Computed values

LiBeAs (space group #129), (100) face, 5.6 Å thick film
functional: AM05
calculated lowest direct bandgap: 0.634 eV

InGaAlN3 (space group #8), (010) face, 8.1 Å thick film
functional: HSE06@PBE
calculated lowest direct bandgap: 2.396 eV

BaSrF4 (space group Pmn21), (100) surface, 8.0 Å film
functional: HSE06@PBE
calculated lowest direct bandgap: 7.899 eV

2H-cadmium diiodide
functional: HSEsol
calculated lowest direct bandgap: 3.441 eV
experimental value: CdI2 (P63mc): smallest direct gap = 3.8 eV (at an unstated temperature, by optical reflectivity, on a single crystal)

RbKCl2 (space group R-3m), (11-20) surface, 11.3 Å film
functional: PBE0@PBE
calculated lowest direct bandgap: 6.316 eV

GaAlNP (space group P3m1), (11-20) surface, 8.7 Å film
functional: HSEsol
calculated lowest direct bandgap: 1.593 eV

zinc-blende GaP (space group F-43m)
functional: HSE06@PBE
calculated lowest direct bandgap: 2.763 eV
experimental value: smallest direct gap = 2.77 eV (E0 transition)

ordered In0.25Ga0.75Se0.5S0.5 (space group #6), 2D form, 2 ML
functional: PBE
calculated lowest direct bandgap: 1.615 eV

sodium bismuth disulfide (space group #166), (11-20) face, 6.0 Å thick film
functional: HSE06@PBE
calculated lowest direct bandgap: 1.030 eV
experimental value: NaBiS2 (alloy, Fm-3m): band gap = 1.4 eV (nanostructure, optical absorption)

4H-stannic sulfide, 2D form, 4 ML
functional: LDA
calculated lowest direct bandgap: 1.367 eV
experimental value: bulk SnS2 (CdI2 type, P-3m1): smallest direct gap = 2.88 eV (single crystal, forbidden direct transitions, optical absorption)

aluminum(III) oxide, (100) thin film, roughly 12 Å in thickness, outermost Al sites occupied by In
functional: HSE06@PBE
calculated lowest direct bandgap: 4.638 eV

K2PtH4 (space group #139), (100) face, 5.7 Å thick film
functional: HSE06@PBE
calculated lowest direct bandgap: 4.262 eV

sphalerite-type cadmium(II) telluride, (110) face, 13.8 Å thick film
functional: PBEsol+D3
calculated lowest direct bandgap: 1.385 eV
experimental value: CdTe (F-43m): band gap = 1.4 eV (p-type electrode)

halite (common salt), (001) face, 14.0 Å thick film
functional: MS2
calculated lowest direct bandgap: 5.793 eV
experimental value: bulk NaCl (rock-salt, Fm-3m): band gap = 8.5 eV (approximate)

CdSnS2 (space group #160), 2D form, 1L
functional: PBE0@PBE
calculated lowest direct bandgap: 2.382 eV

Janus PtSSe, 2D form, 1L
functional: WC
calculated lowest direct bandgap: 1.621 eV

Sb2SeTe2 (space group R-3m), sheet, 1 layer
functional: HSEsol
calculated lowest direct bandgap: 1.154 eV
experimental value: bulk Sb2SeTe2 (alloy, R-3m): band gap = 0.24 eV (300 K, infrared transmission)

2H-tungsten(IV) sulfide (space group #194), 2D form, 2 ML
functional: HSE06@PBE
calculated lowest direct bandgap: 2.374 eV
experimental value: bulk WS2 (P63/mmc): smallest direct gap = 2.0 eV (300 K, A exciton transition energy, exciton binding not added)

AlGaMgO4 (space group #160), (11-20) face, 4.8 Å thick film
functional: PBE
calculated lowest direct bandgap: 2.692 eV

Pb3SSeTe (space group #156), (11-20) face, 8.9 Å thick film
functional: r2SCAN
calculated lowest direct bandgap: 1.516 eV

GaN, (110) film, about 8 Å thick
functional: HSE06@PBE
calculated lowest direct bandgap: 2.932 eV

antifluorite dilithium sulfide, (110) face, 8.1 Å thick film
functional: RPBE
calculated lowest direct bandgap: 3.927 eV

ordered GeS0.5Se0.5 (space group #26)
functional: HSE06@PBE
calculated lowest direct bandgap: 1.719 eV
experimental value: GeS0.5Se0.5 (alloy, Pnma): smallest direct gap = 1.38 eV (polarised absorption and photoreflectance)

antifluorite dimagnesium germanide, (111) face, 18.4 Å thick film
functional: HSE06+D3(BJ)
calculated lowest direct bandgap: 1.432 eV
experimental value: bulk Mg2Ge (antifluorite, Fm-3m): smallest direct gap = 1.64 eV (E0 transition at k = 0, tentative assignment, electroreflectance)

yttrium(III) phosphate, (100) thin film, roughly 10 Å in thickness, outermost O sites occupied by Se
functional: PBE0@PBE
calculated lowest direct bandgap: 3.726 eV

GeSi2 (space group Imm2), (010) surface, 11.8 Å film, hydrogen-capped
functional: HSE06@PBE
calculated lowest direct bandgap: 1.585 eV

InSbSe3 (space group #160), 2D form, 1L
functional: r2SCAN+D4
calculated lowest direct bandgap: 1.504 eV
experimental value: bulk InSbSe3 (Pnma): band gap = 0.92 eV (optical measurement)

magnesium metavanadate (space group #12), (010) face, 3.5 Å thick film
functional: PBEsol
calculated lowest direct bandgap: 2.407 eV

In2GaSe2S (space group #8)
functional: PBE+D3(BJ)
calculated lowest direct bandgap: 0.417 eV

ZnGeN2 (space group P21/c)
functional: GLLB-SC
calculated lowest direct bandgap: 2.755 eV
experimental value: ZnGeN2 (Pna21): band gap = 3.4 eV (vapor-liquid-solid grown, photoluminescence)

PbZnO2 (space group P4mm), sheet, 3 layers
functional: rVV10
remark: doubtful: the gap is so narrow that the bands may be crossed or inverted
calculated lowest direct bandgap: 1.088 eV

gallium monosulfide (space group #166), 2D form, 1L
functional: HSE06@PBE
calculated lowest direct bandgap: 3.542 eV
experimental value: GaS (3-layer polytype, R-3m): band gap = 2.55 eV (film, room-temperature photoluminescence)